Computed values

Within GFN1-xTB (tight binding), SiGe in P2_1/m, monoclinic (-1.2% equibiaxial strain in (001)) is found to have a total energy per atom referenced to zero strain of 3.190 meV/atom and an average in-plane normal stress (+ tensile, − compressive) of -1.849 GPa.
2H-Si ((10-10) biaxial strain, ε_∥ = +1%, ε_⊥ = 0) was studied in PBEsol, where its total energy per atom referenced to zero strain equals 2.873 meV/atom and its average in-plane normal stress (+ tensile, − compressive) equals 2.262 GPa.
YKS2 in R-3m, rhombohedral was studied in PBE0, where its calculated energy gap equals 4.03 eV. In the lab, YKS2 (R-3m) shows a band gap of 4.01 eV (doped, band edge in photoluminescence excitation).
Within GW (G0W0@PBE), CdBe3O4 in Pm, monoclinic is found to have a calculated minimum direct band gap of 3.430 eV.
CuNiCo in C2, monoclinic (-1.5% equibiaxial strain in (010)) was studied in PBEsol, where its lattice parameter along the a axis equals 4.215 Å, its lattice parameter b equals 7.521 Å, its unit-cell parameter c equals 4.209 Å, its crystallographic density D_x equals 9.547 g/cm³, its nearest-neighbor distance averaged over all atoms equals 2.423 Å and its minimum first-shell coordination distance d_min of Co equals 2.403 Å.
Within r2SCAN, RhNi2Cu2Al5 in Cm is found to have a mean atomic volume of 13.6 Å3/atom.
Within PBE, MgZn3Cd2O6 in Cm is found to have a lattice parameter along the a axis of 12.49 Å, a lattice parameter b of 3.396 Å, a unit-cell parameter c of 8.031 Å, a crystallographic density D_x of 5.443 g/cm³, a nearest-neighbor distance averaged over all atoms of 2.034 Å and an interaxial angle β in the conventional cell of 104.2 °.
MgZnIn4O8 in F-43m was studied in PET-OMat-S (machine-learned potential), where its mean atomic volume equals 13.3 Å3/atom.
Within PBE, CrNbN2 in P-6m2, hexagonal is found to have a net spin moment of 0.19 μ_B/atom.
Within PBE, ZrHf3O8 in Amm2, orthorhombic (+1.5% equibiaxial strain in (010)) is found to have a calculated minimum direct band gap of 4.524 eV.
Within PW91, L10 FePt is found to have a mean density of states in a window of roughly ±0.4 eV centred on E_F of 1.044 states/eV per atom and a largest on-site spin moment of 2.955 μB. Experiment gives it an ordered moment of 2.8 μB (for Fe, by neutron diffraction, on a bulk sample).
SnAu2La2As in P-6m2, hexagonal was studied in RPBE, where its mean density of states in a window of roughly ±0.2 eV centred on E_F equals 0.779 states/eV per atom.
Within optB88-vdW, CrAgO2 in C2/m, monoclinic is found to have a largest on-site spin moment of 2.557 μB.
Within PBEsol, Si2GeO6 in C222, orthorhombic ((001) biaxial strain, ε_∥ = +3%, ε_⊥ = 0) is found to have a calculated energy gap of 3.84 eV.
Sr2TiSnO6 in P4mm (+0.75% biaxial strain in the (001) plane) was studied in RPBE, where its m_h* (harmonic average over directions) equals 1.103 mₑ.
Within LDA, ScGa2PO7 in Cm (+1.5% uniaxial strain along [010], other dimensions held) is found to have an electron effective mass of 0.46 mₑ.
Within PBE, body-centered tetragonal In (at p = 2 GPa) is found to have a crystallographic density D_x of 7.277 g/cm³, a nearest-neighbor distance averaged over all atoms of 3.303 Å and a relative volume change of -4.779 %. In experiments on In (face-centred tetragonal, I4/mmm) at ambient pressure, the density is 7.31 g/cm³ (293 K).
ZrSi in Cmmm (started as Cmmm) was studied in PW91, where its mean atomic volume equals 18.2 Å3/atom. When ZrSi (Cmcm) is measured, the volume is 17.49 Å³/atom (diffraction).
GdRu2Ge2 in I4/mmm (-0.5% biaxial strain in the (001) plane) was studied in PBEsol, where its net spin moment equals 1.41 μ_B/atom. In the lab, unstrained GdRu2Ge2 (I4/mmm) shows a saturation moment per atom of 1.4 μB (in a saturating field, 2 K, vibrating-sample magnetometry).
Within PBEsol, Zr4Co2In5 in P2/m is found to have a minimum first-shell coordination distance d_min of In of 2.774 Å and a largest In–ligand distance in the first coordination shell of 3.305 Å.
Within PBE, WN2 in P63/mmc (+1.2% uniaxial strain along [0001]) is found to have a lattice parameter along the a axis of 2.926 Å, a unit-cell parameter c of 7.888 Å, a crystallographic density D_x of 12.03 g/cm³, a nearest-neighbor distance averaged over all atoms of 1.648 Å, a minimum first-shell coordination distance d_min of W of 2.109 Å and a largest W–ligand distance in the first coordination shell of 2.109 Å. When unstrained WN2 (hexagonal) is measured, the density is 7700 kg/m³.
RuNi in R-3m (+1.6% biaxial strain in the (0001) plane) was studied in PBE, where its mean density of states in a window of roughly ±0.2 eV centred on E_F equals 1.439 states/eV per atom, its mean Fermi velocity ⟨v_F⟩ equals 3.541 10⁵ m/s, its total energy per atom referenced to zero strain equals 9.986 meV/atom and its average in-plane normal stress (+ tensile, − compressive) equals 8.005 GPa.
Within rev-vdW-DF2, Ti4STe7 in Pm, monoclinic is found to have a mean atomic volume of 26.0 Å3/atom.
Within PET-OMAD-S (machine-learned potential), Pb2ScAsS6 in Fm-3m, cubic (remark: without LO-TO splitting) is found to have a highest-frequency Γ mode without LO–TO splitting of 389 cm⁻¹.
Within Stillinger-Weber (force field), a sheet of WSeTe (under an in-plane biaxial strain of +3%) is found to have a total energy per atom referenced to zero strain of 22.59 meV/atom and a mean normal membrane stress (tension positive) of 3.367 N/m.
Within r2SCAN, PbCd2O4 in Pbam, orthorhombic is found to have a crystallographic density D_x of 8.694 g/cm³, a nearest-neighbor distance averaged over all atoms of 2.210 Å, a lattice parameter along the a axis of 5.710 Å, a lattice parameter b of 9.983 Å, a unit-cell parameter c of 3.324 Å and a mean distance between the cadmium site and the 7 closest atoms of 2.459 Å. When PbCd2O4 (Pbam) is measured, a = 5.671, b = 9.902 Å (on the paper's own axes).
Within PBE, Cu4Zn4AsP3 in P-43m (+3% biaxial strain in the (001) plane) is found to have a mean atomic volume of 16.2 Å3/atom.
Ca in P6_3/mmc, hexagonal was studied in PBEsol, where its mean atomic volume equals 40.7 Å3/atom. As measured, Ca (Fm-3m) has a volume of 43.63 Å³/atom (299 K, diffraction).
Within MACE-MPA-0 (machine-learned potential), GaHg2AgY4 in R-3m, rhombohedral (remark: without LO-TO splitting) is found to have a highest-frequency Γ mode without LO–TO splitting of 127 cm⁻¹.
Re3LaSi2 in P6/mmm, hexagonal was studied in SevenNet-l3i5 (machine-learned potential) (remark: doubtful: it relaxed to a cell whose proportions differ from the given one's by over 8%), where its E_form equals -0.20 eV per atom.
Within PET-OMat-S (machine-learned potential), TiWAl6 in C2/m is found to have a mean atomic volume of 15.4 Å3/atom.
Within PBEsol, Co3RuGeSi3 in R3, rhombohedral (+0.75% equibiaxial strain in (0001)) is found to have a mean density of states in a window of roughly ±0.2 eV centred on E_F of 0.640 states/eV per atom, a spin polarization near the Fermi level of -41.20 %, a largest on-site spin moment of 0.276 μB and a total energy per atom referenced to zero strain of 1.575 meV/atom.